First-principles data

C₆H₇IO₃ in P1 was studied in HLE17, where its electron effective mass equals 2.89 electron masses.
Within DFT (PBEsol), TaNbCo₄Al₂ in P4/mmm is found to have a volume of 12.8 Å³ per atom.
Hf4RuRh in P4/mmm was studied in HSE06 hybrid DFT, where its density of states within about 0.2 eV of the Fermi level equals 0.487 states/eV per atom.
Mg2CdZnTe4 in Cm (-1.5% uniaxial strain along [001]) was studied in DFT (PBEsol), where its electron effective mass equals 0.13 electron masses.
C₂N₂O₃ in Pnma was studied in rVV10, where its hole mass (harmonic mean over directions) equals 3.284 m_e.
RuPd3Ir2Si3 in Imm2 was studied in PET-OMat-S (machine-learned potential), where its highest zone-centre vibration of the computed cell equals 399.8 cm⁻¹ and its energy relative to the Amm2 order equals 2.599 meV/atom.
Zr₈Ru₃Zn in P4/mmm was studied in BEEF-vdW, where its volume equals 19.7 Å³ per atom.
ZrW₂NbC₄ in C2/m was studied in SevenNet-0 (machine-learned potential), where its bulk modulus equals 311 GPa.
Nb₄Mo in R-3m was studied in r2SCAN meta-GGA, where its density of states within about 0.2 eV of the Fermi level equals 1.015 states/eV per atom.
Within SevenNet-0 (machine-learned potential), Al₃Cu₄ in I4/mmm is found to have a volume of 13.1 Å³ per atom.
Within SevenNet-l3i5 (machine-learned potential), BaSr₄Mg₄ in I4/mmm (remark: doubtful: it relaxed to a cell whose proportions differ from the given one's by over 8%) is found to have a lowest optical phonon at the zone centre (negative if imaginary) of 17.16 cm⁻¹.
Within DFT (PBEsol), TaAu₂ in Immm is found to have a volume of 16.8 Å³ per atom.
Within r2SCAN meta-GGA, HfV₂WO₁₀ in P4 (remark: doubtful: the cell's symmetry or starting geometry may have kept it from a lower structure) is found to have a theoretical band gap of 1.31 eV.
Within r²SCAN+rVV10, HfSnS3Te in P3m1 is found to have a density of states within about 0.2 eV of the Fermi level of 0.218 states/eV per atom.
Within BEEF-vdW, Pb2CdSnTe4 in Imma (Imma order with 62% unlike pairs) (remark: doubtful) is found to have a density of states within about 0.4 eV of the Fermi level of 0.123 states/eV per atom.
Ag₂InGaS₄ in I-42m was studied in GW (G0W0@r²SCAN), where its theoretical band gap equals 1.47 eV.
LuNi₂Si₃ in I4/mmm (on the lattice of ScNi2Si3) was studied in DFT (PBEsol), where its density of states within about 0.4 eV of the Fermi level equals 0.451 states/eV per atom.
Within r2SCAN meta-GGA, RbPdAu₃C₆N₆ in P312 (remark: doubtful: the average over energy may be far from the value at the Fermi level itself, and can even change the other way) is found to have a density of states within about 0.4 eV of the Fermi level of 0.330 states/eV per atom.
RuFeCoGa in P-42m was studied in HSE03, where its density of states within about 0.4 eV of the Fermi level equals 0.364 states/eV per atom, its spin polarisation near the Fermi level equals -19.73 % and its largest spin moment on one atom equals 3.318 μB.
Within r2SCAN meta-GGA, Sn2GePb in I-42d is found to have a density of 6.448 g/cm³, a mean distance to the nearest neighbour of 2.733 Å, a lattice constant a of 6.456 Å, a lattice constant c of 12.78 Å and a mean distance from the Pb site to its 4 nearest neighbours of 2.908 Å.
Within rVV10, C₁₄H₁₄Cl₂N₂O₄Pt in C2/c (at 4.5 GPa) is found to have a volume of 9.0 Å³ per atom. In experiments on C14H14Cl2N2O4Pt (C2/c) at ambient pressure, the volume is 10.99 Å³/atom (150 K, diffraction).
Within r2SCAN meta-GGA, Cr3Si-type Mo₃Pt is found to have a volume of 15.5 Å³ per atom. In the lab, it shows a volume of 15.50 Å³/atom (diffraction).
Within PET-MAD-S 1.6 (machine-learned potential), ordered ScTe₀.₇₅Se₀.₂₅ in Cmmm is found to have a volume of 24.1 Å³ per atom.
Hf₃Si₃N₈ in R3 (+4.5% biaxial strain in the (0001) plane) was studied in HSE06@PBE, where its theoretical band gap equals 3.78 eV.
Within r2SCAN meta-GGA, Ta₈Nb₂Pd in C2/m (-1.6% uniaxial strain along [010]) is found to have a theoretical band gap of 0.00 eV.
hcp argon was studied in PET-MAD-S 1.6+D3(BJ) (machine-learned potential), where its volume equals 37.0 Å³ per atom.
Within HSE06 hybrid DFT, CaPb₃Ge₂O₈ in C2 is found to have a theoretical smallest direct gap of 4.105 eV and a hole mass (harmonic mean over directions) of 1.490 m_e.
AuHSe in P-1 was studied in PBEsol+D3 (remark: doubtful: it includes the strain energy of another functional's geometry), where its formation energy equals 0.13 eV per atom.
Within PET-MAD-S 1.6+D3(BJ) (machine-learned potential), In₃PAsSb in Pm (-1.2% uniaxial strain along [100]) is found to have a volume of 28.9 Å³ per atom.
Mn2PtAl3 in Pmmm (spins up-down-up-down) was studied in DFT (PBEsol), where its density of states within about 0.4 eV of the Fermi level equals 0.570 states/eV per atom, its largest spin moment on one atom equals 1.797 μB and its energy relative to the parallel start equals -29.64 meV per Mn atom.
Ba₂In₆Cd in P-3m1 was studied in MACE-MPA-0 (machine-learned potential), where its bulk modulus equals 30 GPa.
Within GAM, VMoB2 in Cm (remark: doubtful: it includes the strain energy of another functional's geometry) is found to have a formation energy of -0.92 eV per atom.